{"compound": "L10 MnPd", "space_group": "P4/mmm", "system": "u: 8.0, j: 1.1, double counting: fixed, bands: r2scan, kelvin: 600, wavelength: 5000", "method": "r2SCAN+DMFT at 600 K with U = 8 eV, J = 1.1 eV and a fixed double counting, paramagnetic, from the conductivity under 0.5 eV", "plasma energy of the conductivity under 0.5 eV by DMFT [eV]": 4.06}
{"compound": "Ga4Hf3Sn2O16", "space_group": "#12", "method": "DFT-r2SCAN", "magnetic moment [μB/atom]": 0.0}
{"compound": "Ca3Mg2Al4Si4P2", "space_group": "#12", "method": "revTPSS", "magnetic moment [μB/atom]": 0.0}
{"compound": "CaCu2O3", "space_group": "Cmmm", "method": "r2SCAN+U", "volume [Å³/atom]": 12}
{"compound": "Tl2HgS2", "space_group": "#139", "method": "r2SCAN+rVV10", "formation energy [eV/atom]": -0.2}
{"compound": "LaLu3Pd2", "space_group": "P4/mmm", "method": "DFT-r2SCAN", "shear modulus [GPa]": 24, "Young's modulus [GPa]": 63}
{"compound": "KInSb3P", "space_group": "#11", "method": "DFT-r2SCAN", "magnetic moment [μB/atom]": 0.0}
{"compound": "Pt2SnS6", "space_group": "#156", "method": "r2SCAN+rVV10", "theoretical band gap [eV]": 0.9}
{"compound": "sodium cuprate(III) (NaCuO2)", "space_group": "#12", "system": "temperature: 300", "method": "DFT-HSE06", "lattice thermal conductivity in its best direction at 300 K by the Boltzmann equation in HSE06 [W/(m K)]": 38.82, "mean lattice thermal conductivity with one isotope of each element at 300 K by the Boltzmann equation in HSE06 [W/(m K)]": 17.10, "share of the heat-carrying phonons' scattering that is by four-phonon collisions at 300 K by the Boltzmann equation in HSE06 [%]": 17.0, "free path beyond which half of the heat is carried at 300 K by the Boltzmann equation in HSE06 [nm]": 20.4, "lattice thermal conductivity along a at 300 K by the Boltzmann equation in HSE06 [W/(m K)]": 4.50, "lattice thermal conductivity along b at 300 K by the Boltzmann equation in HSE06 [W/(m K)]": 38.82}
{"compound": "β-gallium selenide", "space_group": "#194", "measured": "band gap 2.0 eV", "method": "HSE06+D3", "theoretical band gap [eV]": 1.8}
{"compound": "Ag3NbSe4", "space_group": "P-43m", "system": "temperature: 300", "method": "derived from AMSET without the carriers' screening of phonons (r2SCAN's bands fitted to HSE06's, with spin-orbit coupling), and from the phonons' Boltzmann equation (r2SCAN+rVV10)", "peak figure of merit with electrons at 900 K for the lattice scaled from 300 K": 1.48}
{"compound": "TiV3Mn6Fe8Si6", "space_group": "#47", "method": "DFT-r2SCAN", "volume [Å³/atom]": 11}
{"compound": "wurtzite GaN", "space_group": "P63mc", "measured": "refractive index 2.29 (wurtzite, at 1240 nm)", "method": "r2SCAN with independent particles and HSE06's gap, at long wavelengths", "long-wave birefringence by independent particles": 0.024, "long-wave refractive index by independent particles": 2.22}
{"compound": "Mn3Al4Ge2", "space_group": "#5", "system": "(001) surface plane", "method": "DFT-r2SCAN", "surface energy [J/m2]": 0.9}
{"compound": "Ta3As2Se", "space_group": "P-62m", "method": "r2SCAN+rVV10", "volume [Å³/atom]": 17}
{"compound": "MgAl10N2O19", "space_group": "#12", "method": "DFT-HSE06", "theoretical least direct gap [eV]": 2.66}
{"compound": "Cr4Ti5GeO18", "space_group": "#2", "method": "r2SCAN+U", "largest atomic moment [μB]": 2.40, "magnetisation [T]": 0.00, "lead of parallel spins over the best other order [meV per magnetic atom]": -10}
{"compound": "Tl8CaO5", "space_group": "R-3m", "method": "DFT-r2SCAN", "bulk modulus [GPa]": 25}
{"compound": "YAl3O6", "space_group": "#12", "system": "(131) surface plane", "method": "DFT-r2SCAN", "surface energy [J/m2]": 1.2}
{"compound": "NiZnAl4", "space_group": "#123", "system": "(101) surface plane, no spin", "method": "DFT-r2SCAN", "surface energy [J/m2]": 1.2}
{"compound": "Mn3Ni5", "space_group": "#65", "method": "DFT-r2SCAN", "formation energy [eV/atom]": -0.2}
{"compound": "zeta-niobium pentoxide", "measured": "Nb2O5 (phase not stated): formation enthalpy -1905 kJ/mol (298 K)", "method": "DFT-r2SCAN", "formation energy [eV/atom]": -2.9}
{"compound": "BeO", "space_group": "F-43m", "system": "temperature: 300", "measured": "BeO (P63mc): thermal conductivity 270 W/(m K) (ceramic, 298 to 573 K)", "method": "Boltzmann equation in the hybrid HSE06", "mean lattice thermal conductivity at 300 K by the Boltzmann equation in HSE06 [W/(m K)]": 468.12, "lattice thermal conductivity in its worst direction at 300 K by the Boltzmann equation in HSE06 [W/(m K)]": 468.12, "ratio of the best direction's lattice thermal conductivity to the worst's at 300 K by the Boltzmann equation in HSE06": 1.00, "mean width of the phonons, as a share of their frequency, at 300 K by the Boltzmann equation in HSE06 [%]": 0.16, "share of the lattice thermal conductivity that is tunnelling between modes at 300 K by the Boltzmann equation in HSE06 [%]": 0.24}
{"compound": "Ba4Pt11In", "space_group": "#160", "method": "DFT-r2SCAN", "volume [Å³/atom]": 21}
{"compound": "LaAl3C3", "space_group": "#194", "method": "a learned potential, harmonic, on a structure that the potential relaxed and DFT didn't", "lowest optical phonon at Γ (negative if imaginary) by a learned potential [cm⁻¹]": -139, "highest phonon at Γ without the LO shift by a learned potential [cm⁻¹]": 818, "lowest phonon among the waves that double the cell (negative if imaginary) by a learned potential [cm⁻¹]": -137, "most imaginary phonon (negative, or 0 if there is none) by a learned potential [cm⁻¹]": -139, "top of the phonon spectrum by a learned potential [cm⁻¹]": 818}
{"compound": "aluminum sulfide (Al2S3)", "space_group": "#33", "method": "DFT-r2SCAN", "magnetic moment [μB/atom]": 0.0}
{"compound": "Sc4ZrN5", "space_group": "#87", "method": "DFT-r2SCAN", "density [g/cm³]": 4.93, "energy above competing phases [meV/atom]": -1, "cohesive energy [eV/atom]": 6.75, "states at Fermi level [per eV per atom]": 0.15}
{"compound": "WO3", "space_group": "P3", "system": "(10-10) surface", "method": "DFT-r2SCAN", "surface energy [J/m2]": 0.6}
{"compound": "Gd5Ru2O12", "space_group": "#12", "method": "DFT-HSE06", "theoretical band gap [eV]": 2.1}
{"compound": "CaZr4As5", "space_group": "R-3m", "method": "DFT-r2SCAN", "density [g/cm³]": 6.06, "energy above competing phases [meV/atom]": 25, "cohesive energy [eV/atom]": 5.25, "states at Fermi level [per eV per atom]": 0.40}
{"compound": "Tl4SrPbTi2S8", "space_group": "#3", "method": "DFT-HSE06", "theoretical least direct gap [eV]": 2.70, "theoretical band gap with spin-orbit coupling [eV]": 2.20}
{"compound": "Pa2Fe3Co", "space_group": "#63", "method": "DFT-r2SCAN", "magnetic moment [μB/atom]": 0.0}